Simulation summary

With DFT (PBEsol), we obtain for double perovskite strontium yttrium niobate a lattice constant a of 5.768 Å, a lattice constant b of 5.862 Å, a lattice constant c of 10.002 Å and a cell angle β of 124.98 degrees. With PBE0, we obtain for half-Heusler HfNiSn [F-43m] a lattice constant a of 6.072 Å. In the lab, it shows a = 6.083 Å (diffraction). Calculations on TaCl4 [C2/m] with DFT (PBE) yield a calculated band gap of 1.25 eV. With DFT (PBEsol), we obtain for chalcopyrite TlCuSe2 a volume of 25.1 Å³/atom. In experiments on it, the volume is 24.81 Å³/atom (diffraction).